Simulation summary

Formula; Space group; System; Functional; Remark; Result; measured
CdBe3SeTe3; Amm2; -; PBEsol+D3(BJ); -; bulk modulus 62 GPa; -
W2NiPt; Pmmm, #47; -; DFT (r2SCAN); -; volume 14.3 Å³/atom; -
Mg3Pd3Zn2; Immm, #71; -; HISS; doubtful: it relaxed to a cell whose proportions differ from the given one's by over 8%; density of states within about 0.4 eV of the Fermi level 0.231 states/eV per atom; -
MgHfN2; R-3m, #166; -; DFT (LDA); without LO-TO splitting; top optical phonon 659 cm-1; -
La3SbBi2; Immm; -; r2SCAN+SOC; -; density of states within about 0.4 eV of the Fermi level 0.173 states/eV per atom; -
Y2NiZnSi2; Pmm2, #25; -; PET-OMat-S (machine-learned potential); -; volume 19.0 Å³/atom; -
Cd4ZnO5; I4; -; DFT (PBEsol); -; calculated band gap 0.00 eV; Cd0.8Zn0.2O (alloy, Fm-3m): optical gap = 2.52 eV (film, Optical gap)
coloradoite (mercury(II) telluride); -; biaxially strained by +2.4% in the (001) plane; Stillinger-Weber (force field); without LO-TO splitting; top optical phonon 168 cm-1; HgTe (zinc blende, F-43m): highest zone-centre phonon = 116 cm⁻¹ (film, 1.5 K, resonant Raman scattering)
AlBN2; Pmn21; -1.5% biaxial strain in the (001) plane, other dimensions held; BEEF-vdW; -; "energy relative to the unstrained cell 8.105 meV/atom; mean in-plane stress, positive in tension -10.62 GPa"; -
Mn9Co2Pt; P-3m1, #164; -; TM; -; calculated band gap 0.00 eV; -
L12 Ni3Co; Pm-3m; +1.6% biaxial strain in the (001) plane; DFT (r2SCAN); doubtful: the cells may be in different spin or electronic states, so their differences needn't come from the stated change; lowest optical phonon at the zone centre (negative if imaginary) 189.1 cm⁻¹; -
ZrTiZn; I4mm, #107; -; PET-MAD-S 1.6 (machine-learned potential); without LO-TO splitting; top optical phonon 240 cm-1; -